We ran r2SCAN on WAs2 (tungsten diarsenide) (C2/m) and found that its B_0 is 160 GPa.
When Pd3AuSn2Sb6 (R-3) is calculated with r2SCAN, the B_0 is 88 GPa.
We ran r2SCAN+rVV10 on Y5AsTe4 (I4/mmm) and found that its B_0 is 67 GPa.
When GaSn2Bi (R3m) is calculated with r2SCAN+rVV10, the B_0 is 52 GPa.
We ran r2SCAN on V2W2Al (C2/m) and found that its B_0 is 201 GPa.
When SrNiIn2 (Cmcm) is calculated with r2SCAN, the B_0 is 56 GPa.
We ran r2SCAN on NiPdGa (Pnma) and found that its B_0 is 172 GPa.
We ran r2SCAN on Ca2NiIrSn4 (Amm2) and found that its B_0 is 72 GPa.
We ran r2SCAN on PbTiO3 (lead(II) titanate) (C2/c) and found that its B_0 is 42 GPa. Experimentally, PbTiO3 (tetragonal perovskite, P4mm) has a bulk modulus of 82.4 GPa (powder, 298 K, Birch-Murnaghan fit, K0' fixed at 4, diamond-anvil X-ray diffraction).
When Mo2N (dimolybdenum nitride) (R-3m) is calculated with r2SCAN, the B_0 is 326 GPa. Experimentally, Mo2N (phase not stated) has a bulk modulus of 301 GPa.
We ran r2SCAN on Cu3Sn (Pm-3m) and found that its B_0 is 126 GPa. In experiments on Cu3Sn (Pmmn), the bulk modulus is 113.8 GPa (ultrasonic pulse-echo).
We ran r2SCAN on Pd4CuZn5 (P4/mmm) and found that its B_0 is 155 GPa.
When Y2CuGe (Amm2) is calculated with r2SCAN, the B_0 is 78 GPa.
When Ag2SnTe3 (Imm2) is calculated with r2SCAN+rVV10, the B_0 is 43 GPa.
When Hf2CuAuGa2 (P3m1) is calculated with r2SCAN, the B_0 is 141 GPa.
When Ga2SeS2 (Imm2) is calculated with r2SCAN, the B_0 is 36 GPa.
We ran r2SCAN on HfCrRuAl (F-43m) and found that its B_0 is 169 GPa.
We ran r2SCAN on SrRuGa2 (R-3m) and found that its B_0 is 75 GPa.
When TiRhPdZn (I-4m2) is calculated with r2SCAN, the B_0 is 192 GPa.
When RuB4 (Pmmn) is calculated with r2SCAN, the B_0 is 280 GPa.
When Y2FeRh4B4 (Fmmm) is calculated with r2SCAN, the B_0 is 198 GPa.
When CsNaHgSe2 (Cmme) is calculated with r2SCAN+rVV10, the B_0 is 18 GPa.
We ran r2SCAN on Ni5AlAs (P4/mmm) and found that its B_0 is 189 GPa.
When SrCu8P4 (I4/m) is calculated with r2SCAN, the B_0 is 101 GPa.
When Na5NbO5 (C2/c) is calculated with r2SCAN, the B_0 is 61 GPa.
When Mg8RuPt2 (Immm) is calculated with r2SCAN, the B_0 is 80 GPa.
We ran r2SCAN on Ta2Si2O8(SO4) (Cc) and found that its B_0 is 80 GPa.
When Na3GdBr6 (P2_1/c) is calculated with r2SCAN+rVV10, the B_0 is 21 GPa.
We ran r2SCAN on LaYCo2Si4 (Pm) and found that its B_0 is 123 GPa.
When Ba3Cr2O7 (P-1) is calculated with r2SCAN+U, the B_0 is 97 GPa.
When SrIrSn2Ge (I4mm) is calculated with r2SCAN, the B_0 is 77 GPa.
We ran r2SCAN+rVV10 on Ba6NiPd2 (C2/m) and found that its B_0 is 14 GPa.